First-principles data

* CdGe₂I₆ (P3̄m1), (0001) in-plane biaxial strain of +1%: rev-vdW-DF2 volume 36.4 Å3/atom
* NaLaHf₂O₆ (P4/mmm), P = 12 GPa: PET-OMAD-S (machine-learned potential) volume 12.8 Å3/atom
* FeLi₃ (Pm3̄m): PET-OMat-S (machine-learned potential) volume 15.5 Å3/atom
* ScIn₂GaO₆ (R3), (0001) in-plane biaxial strain of -1.5%: MACE-MPA-0 (machine-learned potential) volume 11.8 Å3/atom
* NbP (I4₁md), [001] axis strained uniaxially by +1.5%: PET-MAD-S 1.6 (machine-learned potential) volume 16.1 Å3/atom
* VN (P4/nmm): rSCAN volume 8.6 Å3/atom [experiment: VN (Fm-3m): volume 8.79 Å³/atom (diffraction)]
* Ta₂InSnS₄ (P6̄m2): PET-MAD-S 1.6 (machine-learned potential) volume 21.0 Å3/atom
* PtRu3GeSi3 (Pm): PBE volume 14.5 Å3/atom
* Sc₅In₂N₇ (C2/m): PBEsol volume 11.6 Å3/atom
* Ge₃Si (R3m), (0001) in-plane biaxial strain of -1.5%: GFN1-xTB (tight binding) volume 23.3 Å3/atom
* ScGaO3 (P63/mmc), +1.2% biaxial strain in the (11-20) plane: LDA volume 10.9 Å3/atom
* TaMoC₂ (P4/mmm): SevenNet-0 (machine-learned potential) volume 10.9 Å3/atom